CdZnSn2O6 (R3), +2% biaxial strain in the (10-10) plane
functional: DFT-LDA
calculated energy gap: 1.0 eV

TiO2(B) (C2/m), +2.4% biaxial strain in the (010) plane
functional: MACE-MPA-0 (machine-learned potential)
atomic volume: 13 A^3/atom
experiment: unstrained TiO2 (P42/mnm): volume 10.40 Å³/atom (diffraction)

RuRh (P-6m2)
functional: DFT (PBE)
atomic volume: 14 A^3/atom

GaAl3P3As (R3m), +1.2% uniaxial strain along [0001]
functional: r2SCAN+D3(BJ)
effective mass of electrons: 0.34 m0

Bi3Se4Br (#12), uniaxial strain ∥ [010]: +1.6%, transverse dimensions constant
functional: GFN1-xTB (tight binding)
E_strained − E_unstrained: 1.974 meV/atom
uniaxial tensile stress (negative in compression): 1.526 GPa

Cd2Hg3ZnTe6 (P3m1), P3m1 order with 10% unlike pairs
functional: r2SCAN meta-GGA
energy difference ΔE with respect to the P3m1 arrangement having 20% dissimilar-atom pairs: 0.359 meV/atom

SnSi5Ge6 (#115), strained +1.12% in shear between [110] and [001]
functional: DFT (PBEsol)
remark: doubtful: the gap is so narrow that the bands may be inverted
directional harmonic mean hole mass ⟨1/mh*⟩⁻¹: 0.118 m0

Ti5MoC6 (C2/m)
functional: PET-OMat-S (machine-learned potential)
lowest zone-center optical phonon frequency (negative if imaginary): 177.4 cm-1

Pd2LiSb (#225)
functional: DFT (PBEsol)
bulk modulus: 124 GPa

ScGaN2 (#156)
functional: optB88-vdW
ΔEf: -1.2 eV per atom

Pb4SSe3 (#123)
functional: SCAN
remark: doubtful: it includes the strain energy of another functional's geometry
ΔEf: -0.6 eV per atom

TiHfO4 (#109), (001) biaxial strain, ε = +2.25%
functional: TPSS
atomic volume: 12 A^3/atom

Cs2Sr2Cl3Br3 (P-4m2)
functional: MACE-MPA-0 (machine-learned potential)
ΔEf: -2.3 eV per atom

TaNb2C3 (Immm), +2% biaxial strain in the (001) plane, other dimensions held
functional: PET-OMAD-S (machine-learned potential)
remark: without LO-TO splitting
maximum zone-center phonon frequency (no LO-TO splitting): 612 cm-1

Al4NbRu5 (P4/m)
functional: r2SCAN+SOC
density of states N(E) averaged over approximately EF ± 0.2 eV: 0.510 states/eV per atom

TiAl2O5 (#36), uniaxial [010] strain of +3%
functional: rigid-ion Morse (force field)
atomic volume: 10 A^3/atom

Sc4AlInN6 (C2)
functional: DFT-LDA
directional harmonic mean hole mass ⟨1/mh*⟩⁻¹: 0.535 m0

wurtzite ZnSe
functional: r2SCAN+D3(BJ)
calculated smallest direct gap: 1.927 eV
experiment: band gap 2.83 eV (wurtzite)

Al2RuNi2Pt (#99)
functional: PET-OMat-S (machine-learned potential)
ΔEf: -0.4 eV per atom

Al3P2As (#156), (0001) biaxial strain, ε = +0.8%
functional: SevenNet-0 (machine-learned potential)
atomic volume: 22 A^3/atom

RuRhCo2 (P3m1), -0.75% biaxial strain in the (0001) plane
functional: PET-OMat-S (machine-learned potential)
E_strained − E_unstrained: 2.062 meV/atom
average of the two in-plane principal stresses (tension taken as positive): -3.583 GPa

MoWS4, nanosheet, +1.5% in-plane uniaxial strain perpendicular to the shortest lattice vector
functional: DFT (PBEsol)
ionization potential: 5.9 eV

Ge3Si (#160), (11-20) biaxial strain, ε = +1.2%
functional: DFT (PBEsol)
remark: doubtful: the gap is so narrow that the bands may be crossed or inverted
calculated smallest direct gap: 0.188 eV

La3Ti2N3O4 (I-4m2)
functional: DFT-LDA
atomic volume: 13 A^3/atom